Calculated properties

Compound, Symmetry, Case, Functional, Volume [Å³/atom], experiment
tetragonal ClLaO, No. 129, -, PET-OMAD-S (machine-learned potential), 19.7, "volume = 19.47 Å³/atom (293 K, diffraction)"
Sc2SeTe2, No. 160, -, PBE+D3(BJ), 26.9, -
Al4CdO7, No. 15, +1.2% [100] uniaxial strain, GGA-PBEsol, 12.3, -
Ge2Pd6Si, No. 174, +1% biaxial strain parallel to (0001), GGA-PBEsol, 14.5, -
GaB5P6, Cm, -, GGA-PBE, 13.1, -
BaSi2, No. 191, P = 1 GPa, SevenNet-0 (machine-learned potential), 25.1, BaSi2 (P6/mmm) at ambient pressure: volume = 26.87 Å³/atom (diffraction)
h-NSc, -, -, GGA-PBE, 13.5, NSc (Fm-3m): volume = 10.94 Å³/atom (diffraction)
face-centered cubic Au, -, -, GGA-PBEsol, 17.0, "volume = 16.88 Å³/atom (293 K, diffraction)"
HfNi2Sb4Sr, No. 99, P = 2 GPa, GGA-PBE, 22.4, -
Cu5Hg, No. 156, -, PET-OMAD-S (machine-learned potential), 13.2, -
BrMgNZn, No. 160, P = 1 GPa, MACE-MPA-0+D3(BJ) (machine-learned potential), 14.3, -
CHfNNb, No. 160, P = 5 GPa, MACE-MPA-0 (machine-learned potential), 11.3, -